{"compound": "monoclinic Fe2As2O7", "space_group": "C2/m", "method": "optB86b-vdW", "remark": "doubtful: it includes the strain energy of another functional's geometry", "formation enthalpy [eV atom⁻¹]": -1.21}
{"compound": "Cs2K2BeAs2", "space_group": "R-3m", "method": "LDA+SOC", "conduction-band effective mass [m0]": 0.26}
{"compound": "trigonal NbWMo4", "space_group": "P3m1", "method": "BEEF-vdW", "D(E) averaged from about 0.2 eV below to about 0.2 eV above EF [states/eV per atom]": 0.505}
{"compound": "Ni8Sn", "space_group": "I4/mmm", "method": "HSE", "remark": "doubtful: it relaxed to a cell whose proportions differ from the given one's by over 8%", "V/N [Å³/atom]": 12.0}
{"compound": "rhombohedral Ca2BiBr", "space_group": "R-3m", "system": "+2% axial strain in the [0001] direction", "method": "HSE", "lowest ω_opt(Γ) (< 0 if imaginary) [cm-1]": 22.02}
{"compound": "chalcopyrite CuGaSe2", "system": "at p = 4 GPa", "measured": "CuGaSe2 (I-42d) at ambient pressure: band gap 1.68 eV (bulk)", "method": "rev-vdW-DF2", "calculated direct gap Eg,dir [eV]": 0.345}
{"compound": "hexagonal SrPdO3", "space_group": "P6_3mc", "method": "HSE", "calculated direct gap Eg,dir [eV]": 3.668, "directionally averaged hole effective mass (harmonic mean) [m0]": 2.393}
{"compound": "hexagonal AlNb2B6", "space_group": "P6/mmm", "method": "HSEsol", "D(E) averaged from about 0.2 eV below to about 0.2 eV above EF [states/eV per atom]": 0.203}
{"compound": "orthorhombic Cu2SnS3", "space_group": "Imm2", "system": "-2% isotropic strain within the (001) plane", "method": "r²SCAN", "remark": "without LO-TO splitting", "highest optical phonon frequency at Γ [cm-1]": 359}
{"compound": "CaWO4", "space_group": "I41/a", "system": "at 12 GPa", "measured": "CaWO4 (I41/a) at ambient pressure: volume 13.04 Å³/atom (298 K, diffraction)", "method": "PET-OMat-S (machine-learned potential)", "V/N [Å³/atom]": 12.0}
{"compound": "cubic In3BN4", "space_group": "P-43m", "method": "PET-OMat-S (machine-learned potential)", "K0 [GPa]": 152}
{"compound": "hexagonal TaAl", "space_group": "P-6m2", "method": "LAK", "D(E) averaged from about 0.2 eV below to about 0.2 eV above EF [states/eV per atom]": 0.383, "⟨vF⟩ [10⁵ m/s]": 6.650}
{"compound": "trigonal ordered In0.25Ga0.75P0.25Sb0.75", "space_group": "P3m1", "system": "-2% axial strain in the [1-100] direction", "method": "r²SCAN", "remark": "without LO-TO splitting", "highest optical phonon frequency at Γ [cm-1]": 320}
{"compound": "hexagonal RhSn", "space_group": "P6_3/mmc", "method": "LDA", "remark": "doubtful", "⟨vF⟩ [10⁵ m/s]": 8.018}
{"compound": "trigonal InB3P3Sb", "space_group": "P3m1", "method": "r2SCAN+rVV10", "formation enthalpy [eV atom⁻¹]": 0.10}
{"compound": "tetragonal AgCu5", "space_group": "P4/mmm", "system": "at p = 20 GPa", "method": "LDA", "calculated band gap [eV]": 0.00}
{"compound": "monoclinic TiHfTaGe6", "space_group": "P2", "system": "at p = 1.5 GPa", "method": "r²SCAN", "D(E) averaged from about 0.2 eV below to about 0.2 eV above EF [states/eV per atom]": 0.281}
{"compound": "hexagonal In2CoSn", "space_group": "P6_3/mmc", "method": "r²SCAN", "remark": "doubtful", "V/N [Å³/atom]": 20.7}
{"compound": "La2Zr2O5Te2", "space_group": "I4/mmm", "method": "r2SCAN+rVV10", "V/N [Å³/atom]": 20.5}
{"compound": "trigonal Ta3Zr2CN4", "space_group": "P3m1", "method": "GGA-PBEsol", "K0 [GPa]": 293}
{"compound": "tetragonal MoAu8", "space_group": "I4/mmm", "method": "PET-OMat-S (machine-learned potential)", "formation enthalpy [eV atom⁻¹]": 0.15}
{"compound": "tetragonal LaMgPd2Zn", "space_group": "I-4m2", "method": "HSE", "calculated band gap [eV]": 0.00}
{"compound": "TiTaMoRu", "space_group": "P4mm", "method": "HSE", "remark": "doubtful: it includes the strain energy of another functional's geometry", "formation enthalpy [eV atom⁻¹]": -0.50}
{"compound": "Ca4Nb2O9", "space_group": "P63/m", "method": "DD-RSH-CAM", "calculated direct gap Eg,dir [eV]": 7.466}
{"compound": "tetragonal Ni2PdSn", "space_group": "P4/mmm", "method": "PET-OMat-S (machine-learned potential)", "V/N [Å³/atom]": 14.2}
{"compound": "Y3Ga2InN6", "space_group": "C2/m", "method": "r²SCAN", "conduction-band effective mass [m0]": 0.12}
{"compound": "SrCaNI", "space_group": "P63mc", "method": "GGA-PBEsol", "static εr": 15.2}
{"compound": "In4GaPAs4", "space_group": "Imm2", "system": "-0.8% uniaxial strain along [010]", "method": "HSE", "calculated direct gap Eg,dir [eV]": 0.627, "total energy per atom referenced to zero strain [meV atom⁻¹]": 0.486, "applied uniaxial stress (σ > 0 for tension) [GPa]": -0.730}
{"compound": "fluorite-type NiSi2", "system": "+3.6% isotropic strain within the (111) plane", "method": "r²SCAN", "ρλ perpendicular to the c-axis [10⁻¹⁶ Ω m²]": 11.82, "ρ × λ parallel to the c axis [10⁻¹⁶ Ω m²]": 15.08, "total energy per atom referenced to zero strain [meV atom⁻¹]": 30.38, "⟨σ∥⟩ (tension positive) [GPa]": 9.850}
{"compound": "tetragonal LuTi2InC", "space_group": "P4/mmm", "method": "HSE", "remark": "without LO-TO splitting", "highest optical phonon frequency at Γ [cm-1]": 619}
{"compound": "rhombohedral LiGeNO", "space_group": "R3m", "method": "PET-OMat-S (machine-learned potential)", "remark": "without LO-TO splitting", "highest optical phonon frequency at Γ [cm-1]": 755}
{"compound": "rhombohedral MoBr6", "space_group": "R-3", "system": "at p = 4 GPa", "method": "MGGAC", "calculated direct gap Eg,dir [eV]": 0.249}